Simulation summary

Experiment gives LaMn2Ge2 (I4/mmm) a saturation moment per atom of 0.624 μB (single crystal, 10 K, SQUID magnetometry).
Q: What does DFT-PBE give for the lanthanum manganese germanide LaMn$_2$Ge$_2$ (#139) (spins alternating (100) planes)?
A: The magnetic moment per atom is 0.00 Bohr magnetons per atom.

Q: What does TPSS give for MnCoPtNi (Pmm2) (+1% biaxial strain in the (100) plane)?
A: The magnetic moment per atom is 1.55 Bohr magnetons per atom.

Task: estimate the DFT-PBEsol result for an isolated sheet of titanium vanadium sulfide TiVS$_4$ (on the lattice of HfVS4).
Answer: magnetic moment per atom 0.17 Bohr magnetons per atom

Q: What does DFT-PBE give for the Fe-Co-Ni compound FeCo$_2$Ni (#123) (-1% uniaxial strain along [100])?
A: The magnetic moment per atom is 1.53 Bohr magnetons per atom.